Simulation summary

Formula & Space group & System & Theory & Remark & Highest optical phonon frequency at Γ [cm-1] & experiment \\
\hline
Y$_3$AuAl$_3$Ge$_2$ & P$\bar{6}$2m, no. 189 & - & PBEsol & without LO-TO splitting & 308 & - \\
PbGe$_8$Si$_3$ & P3m1, no. 156 & at 2 GPa & PBEsol & without LO-TO splitting & 390 & - \\
ordered Cd$_{0.75}$Mg$_{0.25}$Se & I$\bar{4}$2m, no. 121 & - & PBEsol & without LO-TO splitting & 276 & - \\
ordered In$_{0.8}$Al$_{0.2}$Sb & I$\bar{4}$m2, no. 119 & +2.25% shear strain between [110] and [001] & PBEsol+D3(BJ) & without LO-TO splitting & 315 & - \\
Ta$_4$CN & C2/m, no. 12 & - & PBEsol & without LO-TO splitting & 681 & - \\
alpha-Bi2SeO5 & Aem2 & - & SevenNet-l3i5+D3(BJ) (machine-learned potential) & without LO-TO splitting & 769 & - \\
Ca$_2$HgO$_2$Cl$_2$ & C2/m, no. 12 & - & MACE-MPA-0+D3(BJ) (machine-learned potential) & without LO-TO splitting & 565 & - \\
Sn$_3$S$_2$Se$_4$ & P3m1, no. 156 & +1% uniaxial strain along [0001], other dimensions held & SevenNet-l3i5+D3(BJ) (machine-learned potential) & without LO-TO splitting & 297 & - \\
Ag$_3$AuSe$_2$ & R32, no. 155 & - & PBEsol & without LO-TO splitting & 237 & - \\
C40 chromium disilicide & - & -3% biaxial strain in the (0001) plane, other dimensions held & PBEsol & without LO-TO splitting & 524 & unstrained CrSi2 (P6422): highest zone-centre phonon 456 cm⁻¹ (single crystal, 295 K, circularly polarised Raman) \\
In$_2$Al$_5$As$_4$Bi$_3$ & R3m, no. 160 & +1.6% uniaxial strain along [1-100] & r2SCAN & without LO-TO splitting & 361 & - \\
Na$_2$CuSnCl$_6$ & R3, no. 146 & - & PBEsol & without LO-TO splitting & 236 & - \\